Computed values

At the DFT-r2SCAN level, monoclinic Ti2V2C3 (C2/m) (-2.25% biaxial strain in the (001) plane, other dimensions held) (remark: doubtful) shows a total energy per atom referenced to zero strain of 19.73 meV atom⁻¹.
According to DFT-PBEsol, AuGa2 (Fm-3m) (remark: without LO-TO splitting) has an ω_max(Γ) of 150 cm^-1.
At the DFT-r2SCAN level, tetragonal Sc4In3N7 (I4/mmm) shows a harmonic average of the effective mass of holes over crystal directions of 0.505 m₀.
According to MVS, triclinic C20H17ClN2O4 (P1) (remark: doubtful) has an electron effective mass m* of 6.45 m₀.
At the MS2 level, cubic TaPt3 (Pm-3m) shows a volume per atom of 15.3 Å³ per atom. In the lab, TaPt3 (Pmmn) shows a volume of 15.39 Å³/atom (diffraction).
At the DFT-r2SCAN level, monoclinic Pt2Cu3Au3 (Pm) (Pm order with 33% unlike pairs) shows a volume per atom of 14.9 Å³ per atom.
At the rVV10 level, triclinic C30H20OS (P-1) shows a formation enthalpy of -0.08 eV/atom.
According to DFT-PBEsol, monoclinic Ir7Ni3 (C2/m) (+2.25% biaxial strain in the (001) plane) (remark: doubtful) has a magnetic moment per atom of 0.13 μB/atom.
According to DFT-r2SCAN, monoclinic Na4GaCl5 (C2/m) has an electron effective mass m* of 1.45 m₀.
At the DFT-PBEsol level, trigonal Zr3Si5C8 (P3m1) shows a volume per atom of 12.4 Å³ per atom.
At the DFT (LDA) level, orthorhombic Sb5GaP5As (Pmm2) (remark: doubtful: it includes the strain energy of another functional's geometry) shows a formation enthalpy of 0.31 eV/atom.
According to rMS-RPBEl, trigonal InAl3As2P2 (P3m1) has a formation enthalpy of -0.47 eV/atom.
At the mBEEF level, orthorhombic CSi5 (C222) shows a formation enthalpy of 0.18 eV/atom.
At the HSE06+D3(BJ) level, rhombohedral C4Cl3CoO4Ge (R3) (at 0.5 GPa) (remark: doubtful) shows a harmonic average of the effective mass of holes over crystal directions of 8.760 m₀.
At the DFT-PBEsol level, trigonal Rh5Co (P-3m1) shows a Poisson's ratio (Voigt–Reuss–Hill average) of 0.256, a polycrystalline longitudinal elastic wave velocity v_l of 6.406 km/s, an aggregate shear-wave velocity V_S of 3.668 km/s and a θ_D from elastic constants of 514.9 K.
According to DFT-r2SCAN, monoclinic In6S7 (P2_1/m) (-2.25% biaxial strain in the (010) plane) has a total energy per atom referenced to zero strain of 6.643 meV atom⁻¹ and a mean biaxial stress (tension positive) of -2.004 GPa.
At the rVV10 level, C14H16N2S6 (P-1) (at 4 GPa) (remark: doubtful) shows a harmonic average of the effective mass of holes over crystal directions of 1.103 m₀.
At the SevenNet-l3i5 (machine-learned potential) level, rhombohedral TaTi3V6W2 (R3m) shows a volume per atom of 15.6 Å³ per atom.
According to MS-PBEl, monoclinic HgMoO4 (P2/c) has an electron effective mass m* of 0.83 m₀.
According to DFT-HSE06, monoclinic La2NSF (C2/m) has a calculated smallest direct gap of 3.324 eV.
At the DFT-PBEsol level, tetragonal Ir5Cu (P4/mmm) (on the lattice of Ni5Cu) shows a DOS within ~0.2 eV of E_F of 0.617 states/eV per atom.
According to DFT (LDA), rhombohedral AuInO2 (R-3m) (on the lattice of AgInO2) (remark: without LO-TO splitting) has an ω_max(Γ) of 627 cm^-1.
At the HSE06+D3(BJ) level, alpha-SeO2 (+4.5% shear strain between [110] and [001]) shows a calculated smallest direct gap of 5.281 eV and a median photon energy of the optical transitions of 8.551 eV.
According to DFT-PBEsol, Co3Ni4 (I4/mmm) (+2.4% uniaxial strain along [001]) has a lattice parameter along the a axis of 2.419 Å, a c-axis length of 24.96 Å, a theoretical density of 9.359 g/cm³, a mean NN distance of 2.419 Å, a shortest Co nearest-neighbour distance of 2.419 Å and a maximum distance from Co to its first-shell neighbors of 2.466 Å.